First-principles data

| Compound | Space group | Theory | Result | measured |
|---|---|---|---|---|
| ZrHfO4 | I-4m2 | PBEsol | G_Hill 43.66 GPa; Young's modulus (Voigt–Reuss–Hill average) 121.7 GPa; elastic stiffness constant C11 356.1 GPa; elastic stiffness constant C12 107.6 GPa; elastic stiffness constant C13 145.9 GPa | - |
| fcc palladium | - | GFN1-xTB (tight binding) | G_Hill 8.16 GPa; Young's modulus (Voigt–Reuss–Hill average) 24.04 GPa; elastic stiffness constant C11 151.6 GPa; elastic stiffness constant C12 149.2 GPa; elastic stiffness constant C44 21.65 GPa; Poisson's ratio (Hill) 0.473 | shear modulus = 46 GPa, Young's modulus = 117 GPa (99.5% purity), C11 = 234.1 GPa, C12 = 176.04 GPa (fcc, single crystal, 300 K, adiabatic), C44 = 71.7 GPa (fcc, 298 K), Poisson's ratio = 0.39 (fcc) |
| Ga3AlAs3Sb | Amm2 | GFN1-xTB (tight binding) | G_Hill 25.52 GPa; Young's modulus (Voigt–Reuss–Hill average) 66.75 GPa; Poisson's ratio (Hill) 0.308; empirical Vickers hardness estimate 3.854 GPa; polycrystalline longitudinal elastic wave velocity vl 4.326 km s⁻¹; polycrystalline transverse sound velocity 2.280 km s⁻¹ | - |
| Ba2CaTeO6 | Fm-3m | PBEsol | G_Hill 70.22 GPa; Young's modulus (Voigt–Reuss–Hill average) 175.3 GPa; elastic stiffness constant C11 228.4 GPa; elastic stiffness constant C12 59.79 GPa; elastic stiffness constant C44 62.14 GPa | - |
| CuAl3 | Pm-3m | PET-OMAD-S (machine-learned potential) | G_Hill 33.77 GPa; Young's modulus (Voigt–Reuss–Hill average) 89.42 GPa; energy relative to the C2/m phase 6.99 meV/atom; Poisson's ratio (Hill) 0.324; polycrystalline longitudinal elastic wave velocity vl 5.638 km s⁻¹; polycrystalline transverse sound velocity 2.878 km s⁻¹ | - |
| diamond-cubic germanium | - | r²SCAN | G_Hill 54.93 GPa; Young's modulus (Voigt–Reuss–Hill average) 131.8 GPa; elastic stiffness constant C11 127.3 GPa; elastic stiffness constant C12 45.91 GPa; elastic stiffness constant C44 67.14 GPa | shear modulus = 55.3 GPa, Young's modulus = 133 GPa (single crystal, 298 K, whisker, along its axis), C11 = 126 GPa (diamond, 300 K), C12 = 48.3 GPa (single crystal, 300 K), C44 = 67.3 GPa (single crystal, 298 K) |
| HgZnTe2 | P63mc | MACE-MPA-0+D3(BJ) (machine-learned potential) | G_Hill 15.64 GPa; Young's modulus (Voigt–Reuss–Hill average) 42.08 GPa; elastic stiffness constant C11 67.65 GPa; elastic stiffness constant C12 39.11 GPa; elastic stiffness constant C13 29.38 GPa; elastic stiffness constant C33 77.81 GPa | - |
| VMoGe2Si2 | F222 | PET-OMat-S (machine-learned potential) | G_Hill 109.8 GPa; Young's modulus (Voigt–Reuss–Hill average) 269.1 GPa; Poisson's ratio (Hill) 0.225; polycrystalline longitudinal elastic wave velocity vl 6.759 km s⁻¹; polycrystalline transverse sound velocity 4.025 km s⁻¹; Debye temperature (elastic) 547.5 K | - |